compound & symmetry & system & functional & remark & result & lab value \\
\hline
NdNi2Al5 & Immm & - & DFT (r2SCAN) & - & root-mean-square Fermi velocity 7.15 10⁵ m/s; plasma frequency along a 5.26 eV; plasma frequency along b 4.55 eV; plasma frequency along c 5.07 eV & - \\
Fe$_{2}$CoSn & F$\bar{4}$3m & silicon in an interstitial position (Si$_\text{i}$) & DFT (r2SCAN) & with the framework broken & binding energy of one added Si atom -3.55 eV & - \\
Y$_{3}$Ir$_{2}$Si$_{3}$ & Cmcm & - & DFT (r2SCAN) & - & density 8.03 g/cm³; energy above competing phases 9 meV/atom; cohesive energy 6.15 eV/atom; states at Fermi level 0.45 per eV per atom & - \\
CuPdSe2 & C2/m & - & DFT (r2SCAN) & - & shear modulus 23 GPa; Young's modulus 62 GPa & - \\
SrY$_{2}$O & R$\bar{3}$m & - & r2SCANh & - & volume 26.3 Å³/atom & - \\
CdSnAsP & I2$_{1}$2$_{1}$2$_{1}$ & copper in an interstitial position (Cu$_\text{i}$) & a hydrogen-like model (on r2SCAN+rVV10's band mass) & a hydrogen-like estimate & defect's donor level, below the conduction-band bottom 0.00 eV; defect's deepest level, from the nearer band edge 0.00 eV & - \\
Sr$_{3}$Rh$_{2}$Sn$_{7}$ & Cmmm & (001) slab & DFT (r2SCAN) & - & surface energy 0.75 J/m2 & - \\
Ba2In2O5 & Ima2 & start: HSE06 & G₀W₀@HSE06 with spin-orbit coupling & - & computed band gap 2.96 eV & optical gap 2.94 eV (at an unstated temperature, by diffuse reflectance spectroscopy, on a polycrystal) \\
Mg$_{2}$SiSe$_{4}$ & I$\bar{4}$ & - & DFT (r2SCAN) & - & density 3.64 g/cm³; energy above competing phases 61 meV/atom; cohesive energy 3.63 eV/atom & - \\
AgIn$_{2}$SbTe$_{2}$ & I$\bar{4}$m2 & start: HSE06 & G₀W₀@HSE06 & - & least direct gap by G0W0 from HSE06 0.63 eV; excess of the least direct gap over the band gap by G0W0 from HSE06 0.00 eV & - \\
V$_{4}$GaC$_{3}$ & P6$_{3}$/mmc & - & DFT (LDA) & - & bulk modulus 256 GPa & - \\
ScNi4Si & Cmmm & - & DFT (r2SCAN) & - & magnetic moment 0.00 μB/atom & - \\
ordered AgIn$_{0.5}$Ga$_{0.5}$Se$_{2}$ & I$\bar{4}$ & - & r2SCAN+rVV10 & - & energy of the cheapest swap of two unlike atoms 0.06 eV & - \\
YbMg$_{2}$Bi$_{2}$ & P$\bar{3}$m1 & (11$\bar{2}$1) slab & RPBE & relaxed again to a volume 8% larger than its try's & adsorption energy of H by RPBE -0.49 eV & - \\
SrHf(PO$_{4}$)$_{2}$ & C2/m & face: (3 1 2) & r2SCAN, with faces that a learned potential relaxed and DFT didn't & - & formation energy of a 5 nm particle, from slabs that a learned potential relaxed and DFT didn't -2.970 eV per atom & - \\
ZrSiTe$_{4}$ & Cmc2$_{1}$ & - & hybrid DFT (HSE06) & - & computed least direct gap 0.78 eV; computed band gap with spin-orbit coupling 0.62 eV & - \\